r2SCAN meta-GGA gives Mn6FeOsIr2 (I41md) a largest atomic moment of 3.70 μB and a lead of parallel spins over the best other order of -294 meV per magnetic atom.
DFT (PBE) predicts that ScCo3 (Pm-3m) has a largest atomic moment of 1.34 μB, a magnetisation of 0.81 T, a size of the spin polarisation at Fermi level of 82 % and a lead of parallel spins over the best other order of 68 meV per magnetic atom.
r²SCAN+rVV10 predicts that GdBaI$_5$ (C2/c) has a largest atomic moment of 7.00 μB, a magnetisation of 0.00 T and a lead of parallel spins over the best other order of -1 meV per magnetic atom.
r2SCAN meta-GGA predicts that Ni$_3$Mg$_2$CuO$_6$ (Cm) (remark: the magnetic order is undecided) has a largest atomic moment of 1.57 μB, a magnetisation of 0.11 T, a size of the spin polarisation at Fermi level of 100 % and a lead of parallel spins over the best other order of -73 meV per magnetic atom.
r2SCAN meta-GGA predicts that Be$_{14}$Co$_3$Lu$_2$ (R$\bar{3}$m) has a largest atomic moment of 0.44 μB, a magnetisation of 0.08 T, a size of the spin polarisation at Fermi level of 3 % and a lead of parallel spins over the best other order of 5 meV per magnetic atom.
DFT (PBE) gives Mn$_2$Ge$_2$P (P$\bar{4}$c2) a largest atomic moment of 0.93 μB, a magnetisation of 0.17 T, a size of the spin polarisation at Fermi level of 100 % and a lead of parallel spins over the best other order of 15 meV per magnetic atom.
r²SCAN+rVV10 predicts that V$_2$OCl$_2$ (P$\bar{6}$m2) has a largest atomic moment of 2.09 μB, a magnetisation of 0.00 T and a lead of parallel spins over the best other order of -420.4 meV per magnetic atom.
r2SCAN meta-GGA predicts that Al$_2$MnTe$_4$ (I$\bar{4}$2m) has a largest atomic moment of 4.38 μB, a magnetisation of 0.00 T and a lead of parallel spins over the best other order of -7 meV per magnetic atom.
r²SCAN+U gives TcTiO$_4$ (Cmmm) a largest atomic moment of 1.60 μB, a magnetisation of 0.00 T and a lead of parallel spins over the best other order of -131 meV per magnetic atom.
r²SCAN+U+rVV10 predicts that ScMnO$_3$ (R3m) (remark: the magnetic order is undecided) has a largest atomic moment of 3.19 μB and a magnetisation of 0.00 T. Experimentally, ScMnO3 (hexagonal YMnO3 type, P63cm) has an ordered moment of 4 μB (for Mn, approximate, neutron diffraction).
r2SCAN meta-GGA predicts that Sn$_4$CoMn (I422) has a largest atomic moment of 3.27 μB, a magnetisation of 0.00 T, a size of the spin polarisation at Fermi level of 0.0 % and a lead of parallel spins over the best other order of -57 meV per magnetic atom.
r²SCAN+U gives CrLa$_2$O$_2$Br$_4$ (P2$_1$/m) a largest atomic moment of 3.63 μB, a magnetisation of 0.00 T and a lead of parallel spins over the best other order of -1 meV per magnetic atom.
r2SCAN meta-GGA predicts that AlRuMn (P3m1) has a largest atomic moment of 3.50 μB, a magnetisation of 0.05 T, a size of the spin polarisation at Fermi level of 52 % and a lead of parallel spins over the best other order of -149 meV per magnetic atom.
r2SCAN meta-GGA predicts that Hf2CoNi (Fm-3m) has a largest atomic moment of 1.39 μB, a magnetisation of 0.08 T, a size of the spin polarisation at Fermi level of 6 % and a lead of parallel spins over the best other order of 29 meV per magnetic atom.
DFT (PBE) predicts that Ru$_2$VTa (P4/mmm) has a largest atomic moment of 1.05 μB, a magnetisation of 0.28 T, a size of the spin polarisation at Fermi level of 69 % and a lead of parallel spins over the best other order of 3 meV per magnetic atom.
r²SCAN+U gives V$_5$Li$_3$O$_8$ (P1) a largest atomic moment of 1.95 μB, a magnetisation of 0.16 T and a lead of parallel spins over the best other order of -141 meV per magnetic atom.
r²SCAN+U gives VMn$_2$NiO$_6$ (P1) a largest atomic moment of 3.35 μB, a magnetisation of 0.81 T and a lead of parallel spins over the best other order of -22 meV per magnetic atom.
HSE06 hybrid DFT gives CaMnO2 (R-3m) a largest atomic moment of 4.31 μB, a magnetisation of 0.00 T and a lead of parallel spins over the best other order of -17 meV per magnetic atom.
DFT (PBE) gives MnEuSi (Pnma) a largest atomic moment of 6.61 μB, a magnetisation of 0.84 T, a size of the spin polarisation at Fermi level of 44 % and a lead of parallel spins over the best other order of -83 meV per magnetic atom.
r2SCAN meta-GGA gives CrMnCs$_2$S$_4$ (Imm2) a largest atomic moment of 3.92 μB, a magnetisation of 0.14 T and a lead of parallel spins over the best other order of -82 meV per magnetic atom.
r²SCANh predicts that InMnNa$_2$ (F$\bar{4}$3m) has a largest atomic moment of 4.68 μB, a magnetisation of 0.01 T and a lead of parallel spins over the best other order of -6 meV per magnetic atom.
r²SCAN+U gives Rb2Co2O5 (R32) a largest atomic moment of 2.79 μB, a magnetisation of 0.00 T and a lead of parallel spins over the best other order of -444 meV per magnetic atom.
r²SCAN+U gives CrAl$_2$NiO$_6$ (P1) a largest atomic moment of 1.72 μB, a magnetisation of 0.00 T and a lead of parallel spins over the best other order of -17 meV per magnetic atom.
r²SCAN+U predicts that Fe$_2$O$_3$ (iron(III) oxide) (Ibca) has a largest atomic moment of 3.97 μB, a magnetisation of 0.00 T and a lead of parallel spins over the best other order of -126.1 meV per magnetic atom. In the lab, Fe2O3 (maghemite (γ)) shows a saturation magnetisation of 0.511 T (297 K). In the lab, Fe2O3 (α, corundum, R-3c) shows an ordered moment of 5 μB (for Fe, approximate, neutron diffraction).
r2SCAN meta-GGA predicts that EuO$_2$C$_2$N$_2$ (Fdd2) has a largest atomic moment of 6.80 μB, a magnetisation of 0.82 T and a lead of parallel spins over the best other order of 1 meV per magnetic atom.
DFT (PBEsol) predicts that ZrNbCo2Sn2 (P-4m2) (remark: the magnetic order is undecided) has a largest atomic moment of 0.16 μB, a magnetisation of 0.05 T, a size of the spin polarisation at Fermi level of 23 % and a lead of parallel spins over the best other order of 1 meV per magnetic atom.
r2SCAN meta-GGA gives Zn$_5$Mg$_4$Gd$_{10}$ (I4/m) a largest atomic moment of 7.38 μB, a magnetisation of 1.88 T, a size of the spin polarisation at Fermi level of 3 % and a lead of parallel spins over the best other order of 1 meV per magnetic atom.
HSE06 hybrid DFT gives IrAlBiO$_6$ (P312) a largest atomic moment of 1.15 μB, a magnetisation of 0.00 T and a lead of parallel spins over the best other order of -70 meV per magnetic atom.
r2SCAN meta-GGA gives Mn3In (I4/mmm) a largest atomic moment of 4.07 μB, a magnetisation of 0.63 T, a size of the spin polarisation at Fermi level of 1 % and a lead of parallel spins over the best other order of -97 meV per magnetic atom. When Mn3In (gamma-brass (D8_2) type, I-43m) is measured, the saturation moment per atom is 0.038 μB (77 K).
r2SCAN meta-GGA gives double perovskite MoFeCa$_2$O$_6$ a largest atomic moment of 3.72 μB, a magnetisation of 0.41 T, a size of the spin polarisation at Fermi level of 100 % and a lead of parallel spins over the best other order of 37 meV per magnetic atom. In experiments on MoFeCa2O6 (P21/c), the ordered moment is 4 μB (for Fe, neutron diffraction) and the saturation moment per atom is 0.37 μB (monoclinic double perovskite, ceramic, SQUID magnetometry).
r2SCAN meta-GGA gives UTaN2 (P63/mmc) (remark: the magnetic order is undecided) a largest atomic moment of 1.14 μB, a magnetisation of 0.34 T, a size of the spin polarisation at Fermi level of 51 % and a lead of parallel spins over the best other order of 1 meV per magnetic atom.
r²SCAN+U gives FeK$_3$F$_6$ (R$\bar{3}$) (remark: the magnetic order is undecided) a largest atomic moment of 4.10 μB, a magnetisation of 0.35 T and a lead of parallel spins over the best other order of 0.0 meV per magnetic atom.